crystal & symmetry & system & theory & remark & result & lab value \\
\hline
rocksalt sodium iodide & - & - & PBE & - & low-frequency dielectric constant 8 & static permittivity = 7.46 (NaCl structure, 350 K) \\
rubidium cobalt trifluoride & Pm-3m & - & RPBE & without LO-TO splitting & highest-frequency Γ mode without LO–TO splitting 279 1/cm & highest zone-centre phonon = 372.6 cm⁻¹ (infrared reflectivity fit) \\
molybdenum boron carbide & Cmcm & - & r²SCANh & - & atomic volume 10 Å³/atom & - \\
pyrochlore ytterbium dititanate & - & - & AM05 & - & spin contribution to the Yb magnetic moment 0.76 Bohr magnetons & ordered moment = 0.95 μB (for Yb, at 0.06 K, by neutron diffraction, on a powder) \\
CsCl-type caesium bromide & - & - & LDA & - & modulus of elasticity in shear (isotropic) 12.2 GPa; E_iso 30.7 GPa; isotropic transverse contraction ratio 0.258; elastic stiffness c11 36.8 GPa; elastic stiffness c12 13.4 GPa; elastic stiffness c13 13.4 GPa & shear modulus = 8.8 GPa (cubic, polycrystal, 293 K), Young's modulus = 22.2 GPa (polycrystal, 300 K, Hill average computed from single-crystal elastic constants), Poisson's ratio = 0.266 (CsCl structure, 293 K, Hill average of single-crystal constants, ultrasonic pulse), C11 = 30 GPa (single crystal, 298 K, adiabatic), C12 = 8.4 GPa (single crystal, 293 K, ultrasonic) \\
1T-germanium(II) iodide & - & - & vdW-DF-cx & - & atomic volume 35 Å³/atom & GeI2 (P-6m2): volume = 32.94 Å³/atom (diffraction) \\
β-manganese monosulfide & F-43m & - & HSE06 & - & theoretical band gap 3.5 eV & - \\
indium monobromide & Cmcm & - & HSE06+D3 & - & atomic volume 31 Å³/atom & volume = 32.67 Å³/atom (diffraction) \\
magnesium gallium sulfide & C2/c & r²SCAN-relaxed geometry & r²SCAN with independent particles and r²SCAN's gap, at 589 nm & - & refractive index (RI) 2.49; linear birefringence 0.0746 & - \\
Cu2O5S2Sc2Sr3 & I4/mmm & - & r²SCANh & - & theoretical band gap 3.0 eV & optical gap = 3.1 eV (at an unstated temperature) \\
α-beryllium dichloride & Ibam & - & revPBE+D3 & - & E_f -1.4 eV per atom & formation enthalpy = -494 kJ/mol (SiS2 type) \\
niobium tin carbide MAX phase & P6_3/mmc & - & LDA & - & modulus of elasticity in shear (isotropic) 92.5 GPa; E_iso 238 GPa; isotropic transverse contraction ratio 0.288; elastic stiffness c11 290 GPa; elastic stiffness c12 115 GPa; elastic stiffness c13 147 GPa & Young's modulus = 216 GPa (211 MAX phase) \\